First-principles data

| compound | space group | case | functional | remark | result | experiment |
|---|---|---|---|---|---|---|
| wurtzite magnesium selenide | - | +1.2% equibiaxial strain in (101̄0) | DFT (LDA) | - | V/N 26 Å³ per atom | - |
| WPd3 | P63/mmc | - | DFT-PBEsol | without LO-TO splitting | highest phonon wavenumber at q = 0 (without LO–TO splitting) 240 1/cm | - |
| triclinic BiSb₃S₄Br₄ | P1 | - | rVV10 | - | theoretical band gap 1.1 eV | - |
| ScInAl2N4 | P2/m | +2% biaxial strain in the (001) plane | DFT-r2SCAN | - | E_strain 13.10 meV/atom; ⟨σ∥⟩ (tension positive) 10.29 GPa | - |
| layered hexagonal MoMgN₂ | - | +1.6% equibiaxial strain in (112̄0) | PET-OMat-S (machine-learned potential) | - | V/N 10 Å³ per atom | unstrained MoMgN2 (P63/mmc): volume = 9.68 Å³/atom (298 K, diffraction) |
| rhombohedral ScYAsTe | R3m | - | DFT-r2SCAN | - | formation energy per atom -1.6 eV per atom | - |
| trigonal Hg₂Ag₂LaMg | P3̄m1 | - | PET-MAD-S 1.6 (machine-learned potential) | - | formation energy per atom -0.3 eV per atom | - |
| tetragonal PdRuSc₂ | P4/mmm | - | DFT-PBEsol | - | resistivity–mean free path product in the basal plane 24.23 10⁻¹⁶ Ω m²; c-axis resistivity–mean free path product 15.04 10⁻¹⁶ Ω m²; ν (Hill average) 0.307; longitudinal wave velocity of the polycrystalline aggregate 5.491 km s⁻¹; polycrystalline transverse sound velocity 2.897 km s⁻¹; elastic Debye temperature θD 378.4 K | - |
| KYO2 | P63/mmc | - | r2SCAN+D3(BJ)-ATM | - | static dielectric constant κ 13 | - |
| anticotunnite sodium monosulfide | - | - | MACE-MPA-0+D3(BJ) (machine-learned potential) | - | formation energy per atom -1.2 eV per atom | Na2S (Fm-3m): formation enthalpy = -373.2 kJ/mol (298 K) |
| orthorhombic BiLi₂Rb₄Sb | Amm2 | [001] axis strained uniaxially by +1.5% | DFT-HSE06 | - | first-shell Sb bond distance (max.) 2.693 angstrom; avg. transverse strain εT -0.422 % | - |
| B2S2Te9 | C2 | - | r2SCAN+D3(BJ) | - | average first-shell bond length around the Te site 2.481 angstrom | - |